crystal & symmetry & theory & volume per atom [Å³/atom] & measured \\
\hline
KNaPbCl6 & P21 & r2SCAN+rVV10 & 26.9 & - \\
Mn4AsCl5 & C2/m & r2SCAN+U+rVV10 & 21.8 & - \\
Li$_2$MnNiO$_4$ & Imma, no. 74 & r2SCAN+U & 8.6 & - \\
CuGaSe$_4$Zn$_2$ & P222$_1$, no. 17 & r2SCANh & 22.2 & - \\
DyIr3B2 & P6/mmm & PBE & 13.5 & - \\
NiSnF6 & R-3 & r2SCAN+rVV10 & 12.3 & volume = 13.18 Å³/atom (diffraction) \\
AgFeS$_2$ & Pmc2$_1$, no. 26 & r2SCAN+rVV10 & 20.4 & AgFeS2 (I-42d): volume = 20.04 Å³/atom (diffraction) \\
alpha-NaO$_3$V & - & r2SCAN & 13.8 & NaO3V (Cc): volume = 13.74 Å³/atom (diffraction) \\
AuLaSn & Pnma, no. 62 & r2SCAN & 25.9 & - \\
CaCl$_2$O$_8$ & C2/m, no. 12 & r2SCAN & 15.5 & CaCl2O8 (Pbca): volume = 13.46 Å³/atom (295 K, diffraction) \\
Bi2O3 & Fd-3m & r2SCAN & 18.1 & Bi2O3 (P-421c): volume = 16.91 Å³/atom (diffraction) \\
MgNaO$_2$Rb & C2/c, no. 15 & r2SCAN & 15.8 & - \\
CoF$_6$Pt & R$\bar{3}$, no. 148 & HSE06 & 13.0 & volume = 12.46 Å³/atom (diffraction) \\
S$_3$SnTl$_2$ & C2/m, no. 12 & r2SCAN+rVV10 & 26.2 & volume = 27.15 Å³/atom (diffraction) \\
Cu$_2$Na$_3$O$_4$ & P2$_1$/c, no. 14 & r2SCAN & 13.1 & - \\
Cl$_4$ITl & C2/c, no. 15 & r2SCAN & 34.3 & - \\
Cd$_2$CsTe$_3$ & P4$_2$/mmc, no. 131 & r2SCAN+rVV10 & 38.2 & - \\
SmHS2 & P21/m & r2SCAN & 20.3 & - \\
F$_3$FeHORb & Pnma, no. 62 & r2SCAN & 13.4 & - \\
BaCoN & P6$_3$/mmc, no. 194 & r2SCAN+rVV10 & 23.7 & - \\
F$_6$MgSn$_2$ & P3m1, no. 156 & r2SCAN+rVV10 & 14.7 & - \\
OsSiV$_2$ & Ama2, no. 40 & r2SCAN & 12.9 & - \\
RbCu3O2 & C2/c & r2SCAN & 20.5 & - \\
Au$_2$InLi$_2$ & P4$_1$2$_1$2, no. 92 & r2SCAN & 16.5 & - \\
AuInY & F$\bar{4}$3m, no. 216 & r2SCAN & 25.5 & AuInY (P-62m): volume = 22.24 Å³/atom (diffraction) \\
matlockite-type CaClH & - & r2SCAN+rVV10 & 16.4 & volume = 16.96 Å³/atom (diffraction) \\
MoNaO$_6$V & Cm, no. 8 & r2SCAN+rVV10 & 12.6 & - \\
K2IrH6 & Fm-3m & r2SCAN & 15.2 & - \\
CuF$_6$K$_2$Mn & P4/mmm, no. 123 & r2SCAN+U & 13.7 & - \\
F$_6$RbRu & R$\bar{3}$, no. 148 & r2SCAN & 15.7 & - \\
Ba$_2$O$_8$SrV$_2$ & P2$_1$/m, no. 11 & r2SCAN & 15.2 & - \\
FeKSe$_2$ & C2/c, no. 15 & r2SCAN & 28.1 & - \\